[DFT (LDA)] Hf3Zr4CN6 [P1], substitutional B impurity at the N site (BN) (site 1 of 6), 1/12 substitution: DOS within ~0.4 eV of EF = 0.283 states/eV per atom
[hybrid DFT (HSE06)] TaWMo2C4 [P3m1]: DOS within ~0.4 eV of EF = 0.267 states/eV per atom
[BEEF-vdW] Hf3AlC [Cmcm]: DOS within ~0.4 eV of EF = 0.561 states/eV per atom
[r²SCAN+SOC] Ga4AlSb5 [F222]: DOS within ~0.4 eV of EF = 0.369 states/eV per atom
[DFT (PBEsol)] V6AsP [Pm-3]: DOS within ~0.4 eV of EF = 0.784 states/eV per atom, E_mix (ref. V3P and V3As, both Pm-3n) = 7.408 meV atom⁻¹
[r²SCAN+D3(BJ)-ATM] ZrAgZn2 [P4/mmm], neutral Zn-on-Zr antisite (ZnZr), 32-site supercell: DOS within ~0.4 eV of EF = 0.474 states/eV per atom
[DFT (PBEsol)] Y6SiS5 [C2/m]: DOS within ~0.4 eV of EF = 0.373 states/eV per atom
[r²SCAN+D3(BJ)-ATM] Ta4W5 [I4/mmm]: DOS within ~0.4 eV of EF = 0.652 states/eV per atom
[DFT (PBEsol)] η-Fe5Si3, substitutional Nb impurity at the Fe site (NbFe) (8-fold site), 1/20 substitution: DOS within ~0.4 eV of EF = 0.895 states/eV per atom, spin polarization near EF = -27.00 %, total magnetic moment per cell = 26.38 Bohr magnetons, maximum atom-resolved spin moment = 1.778 Bohr magnetons
[r²SCAN+rVV10] Ge2MnSe4 [R-3m], Re substituting for Mn, 1 in 4: DOS within ~0.4 eV of EF = 0.315 states/eV per atom, maximum atom-resolved spin moment = 4.123 Bohr magnetons
[r²SCAN+rVV10] MAX-phase V2GaC, substitutional Mg impurity at the vanadium site (Mg_V), 1/16 substitution: DOS within ~0.4 eV of EF = 0.528 states/eV per atom
[DFT (PBEsol)] Nb [P6_3/mmc]: DOS within ~0.4 eV of EF = 0.843 states/eV per atom
[DFT (LDA)] Si8Ge5Sn3 [Cm], substitutional Co impurity at the Si site (CoSi) (site 7 of 8), 1/16 substitution: DOS within ~0.4 eV of EF = 0.173 states/eV per atom
[r²SCAN+SOC] Sr4PtPd5P6 [Immm], neutral Sr interstitial, 32-atom cell: DOS within ~0.4 eV of EF = 0.317 states/eV per atom
[DFT (r2SCAN)] Y3Sn7 [Cmmm], neutral vacant Sn site (VSn) (site 3 of 4), 30-site supercell: DOS within ~0.4 eV of EF = 0.373 states/eV per atom
[hybrid DFT (HSE06)] MnB2 [P6/mmm]: DOS within ~0.4 eV of EF = 0.064 states/eV per atom, maximum atom-resolved spin moment = 3.257 Bohr magnetons [experimental value: ordered moment 2.6 μB (powder, for Mn, neutron diffraction)]
[DFT (r2SCAN)] MnGaGe [P4/nmm], In substituting for Mn, 1 in 8: DOS within ~0.4 eV of EF = 0.404 states/eV per atom, spin polarization near EF = -23.65 %, total magnetic moment per cell = 22.45 Bohr magnetons, maximum atom-resolved spin moment = 3.519 Bohr magnetons
[hybrid DFT (HSE06)] Sr2Ag4SnGe3 [P-4m2]: DOS within ~0.4 eV of EF = 0.358 states/eV per atom
[WC] MoWTl2O8 [Immm]: DOS within ~0.4 eV of EF = 0.316 states/eV per atom
[HISS] HfTa3V8 [P3m1]: DOS within ~0.4 eV of EF = 0.918 states/eV per atom
[DFT (LDA)] Ti3AlC [R-3m], substitutional Sn impurity at the Al site (SnAl), 1/7 substitution: DOS within ~0.4 eV of EF = 0.744 states/eV per atom
[TPSS] Fe11Si5 [Pm-3m]: DOS within ~0.4 eV of EF = 0.714 states/eV per atom, spin polarization near EF = 49.48 %, maximum atom-resolved spin moment = 2.581 Bohr magnetons
[r²SCAN+D3(BJ)+SOC] La2Pd6BSn [C2/m]: DOS within ~0.4 eV of EF = 0.462 states/eV per atom
[DFT (PBEsol)] Ti5Mo3C2N2 [C2], neutral vacant Mo site (VMo) (next to 1 C and 2 N), 36-site supercell: DOS within ~0.4 eV of EF = 0.621 states/eV per atom
[DFT (r2SCAN)] Nb5WPtAl [Pmm2]: DOS within ~0.4 eV of EF = 1.102 states/eV per atom, E_mix (ref. W6PtAl and Nb6PtAl, both Pm-3) = 16.52 meV atom⁻¹
[DFT (LDA)] Sr2Ag [Pnma]: DOS within ~0.4 eV of EF = 0.797 states/eV per atom
[hybrid DFT (HSE06)] TaMoC2 [P3], Zr substituting for Ta (site 1 of 3), 1 in 9: DOS within ~0.4 eV of EF = 0.222 states/eV per atom
[r²SCAN+SOC] Ba2CaPt7Al2 [C2/m], substitutional Cd impurity at the Al site (CdAl), 1/6 substitution: DOS within ~0.4 eV of EF = 0.400 states/eV per atom
[DFT (PBEsol)] La3PAs2 [Immm]: DOS within ~0.4 eV of EF = 0.182 states/eV per atom
[hybrid DFT (HSE06)] Pd2AuSn [P4/mmm], neutral O interstitial, 32-atom cell: DOS within ~0.4 eV of EF = 0.320 states/eV per atom
[r²SCAN-L] B2 IrAl [Pm-3m] (remark: doubtful): DOS within ~0.4 eV of EF = 0.320 states/eV per atom
[DFT (PBEsol)] Hf2NbB6 [P6/mmm]: DOS within ~0.4 eV of EF = 0.211 states/eV per atom, G_VRH = 235.5 GPa, Hill-averaged Young's modulus = 550.8 GPa, elastic tensor component C11 = 609.7 GPa, elastic tensor component C12 = 88.23 GPa, elastic tensor component C13 = 165.5 GPa